compound & symmetry & case & theory & remark & result & lab value \\
\hline
Al1 La2 O6 Sc1 & R$\bar{3}$ & - & PBEsol & doubtful & CBM effective mass 2.35 m0 & - \\
In4Al2P3Sb3 & Cm & -1.5% biaxial strain in the (001) plane & PET-OMat-S (machine-learned potential) & - & strain energy E$_s$ 4.274 meV/atom; direction-averaged in-plane stress σ$_{ip}$ (positive for tension) -1.576 GPa & - \\
Hf1 O4 Sn1 & P4/mmm & - & GW (G0W0@LDA) & - & calculated lowest direct bandgap 2.234 eV & - \\
C2 Si2 Sn1 Ta1 & P3m1 & - & PBEsol & - & density ρ 7.429 g/cc; average nearest-neighbor distance 2.059 Å; length of lattice vector a 3.079 Å; c-axis lattice parameter 10.34 Å; average Ta-site bond length (10 nearest neighbors) 2.992 Å & - \\
ordered Mg$_{0.75}$Zn$_{0.25}$Se & Cmmm & - & PBEsol & without LO-TO splitting & highest phonon wavenumber at q = 0 (without LO–TO splitting) 318 cm^-1 & - \\
Mo1 Ru3 & P3m1 & +3% uniaxial strain along [0001], other dimensions held & r2SCAN & - & calculated band-gap energy 0.00 eV & - \\
AuZn3 & R-3m & - & WC & - & near-Fermi-level density of states (DOS, window half-width ≈ 0.2 eV) 0.277 states/eV per atom; average electron speed at the Fermi level 10.15 10⁵ m/s & - \\
simple cubic bismuth & - & - & r2SCAN & doubtful & average electron speed at the Fermi level 17.13 10⁵ m/s & - \\
Mg3Fe2Ga & Fd-3m & - & PBE & - & length of lattice vector a 11.80 Å & - \\
AuCuSn2 & P3m1 & -1.2% biaxial strain in the (0001) plane & CHGNet 0.3.0 (machine-learned potential) & - & volume 21.4 Å3/atom & - \\
titanium dioxide (TiO$_2$) & P6$_2$22 & +2% biaxial strain in the (10-10) plane, other dimensions held & optB88-vdW & - & calculated lowest direct bandgap 3.199 eV & unstrained TiO2 (anatase, I41/amd): smallest direct gap = 3.98 eV (experiment quoted from earlier work) \\
Nb1 S1 Te1 & P$\bar{6}$m2 & - & r2SCAN+D3(BJ) & - & ΔH$_f$ -0.84 eV atom⁻¹ & - \\
ordered AlSe$_{0.5}$S$_{0.5}$ & P$\bar{6}$m2 & +0.8% biaxial strain in the (0001) plane & PBE+D3(BJ) & - & length of lattice vector a 3.665 Å; c-axis lattice parameter 15.96 Å; density ρ 2.950 g/cc; average nearest-neighbor distance 2.390 Å; distance from aluminum to the closest atom in its first coordination shell 2.345 Å; distance from aluminum to the furthest atom in its first coordination sphere 2.569 Å & - \\
Ca1 Cd2 O8 Zn5 & P3m1 & - & PBEsol & - & volume 13.4 Å3/atom & - \\
K1 Sb1 Se2 & P2/c & - & PBE & - & lowest optical phonon frequency at Γ (imaginary shown as negative) 25.71 cm^-1 & - \\
WHf3S4Te4 & P3m1 & on the lattice of WMo3S4Te4 & HSE06 & - & calculated band-gap energy 0.00 eV & - \\
fluorite magnesium fluoride & Fm$\bar{3}$m & - & PET-MAD-S 1.6+D3(BJ) (machine-learned potential) & - & modulus of rigidity (Hill average) 42.58 GPa; Young's modulus (Voigt–Reuss–Hill average) 114.6 GPa; C11 314.5 GPa; C12 29.13 GPa; C44 12.93 GPa & MgF2 (P42/mnm): shear modulus = 54.7 GPa (298 K, ultrasonic pulse superposition), Young's modulus = 138 GPa (298 K) \\
Cd2 Hg1 Te3 & C222 & +1% biaxial strain in the (001) plane & PBE & - & distance from tellurium to the furthest atom in its first coordination sphere 2.888 Å; strain along the (001) plane normal -1.303 % & - \\
Al1 Nb1 O8 Ta1 Y1 & P2 & - & PBEsol & - & CBM effective mass 3.23 m0 & - \\
ordered In$_{0.25}$Ga$_{0.75}$Se & P3m1 & +1.5% uniaxial strain along [11-20] & PET-OMat-S+D3(BJ) (machine-learned potential) & - & strain energy E$_s$ 1.199 meV/atom; stress along the uniaxial loading direction (positive for tension) 1.026 GPa & - \\
Ga2 Y1 & P6/mmm & +3% uniaxial strain along [0001], other dimensions held & LDA & - & near-Fermi-level density of states (DOS, window half-width ≈ 0.2 eV) 0.403 states/eV per atom; average electron speed at the Fermi level 6.474 10⁵ m/s; strain energy E$_s$ 4.515 meV/atom; stress along the uniaxial loading direction (positive for tension) 2.932 GPa & - \\
Mg6ZnO7 & R-3m & -0.8% uniaxial strain along [0001] & PBE & - & CBM effective mass 0.42 m0 & - \\
Cs2 F6 Ga1 Tl1 & Fm$\bar{3}$m & - & PBE & - & ν$_H$ 0.335; longitudinal sound speed in the polycrystalline material 3.115 km s⁻¹; shear sound speed (polycrystalline) 1.552 km s⁻¹; Debye temperature derived from elastic moduli 189.7 K & - \\
ordered InAg$_2$Cl$_{2.5}$Br$_{0.5}$ & P3m1 & +1% biaxial strain in the (10-10) plane & PBE & - & reciprocal of the direction-averaged inverse hole effective mass 1.110 m0; strain energy E$_s$ 0.298 meV/atom; direction-averaged in-plane stress σ$_{ip}$ (positive for tension) 0.181 GPa & - \\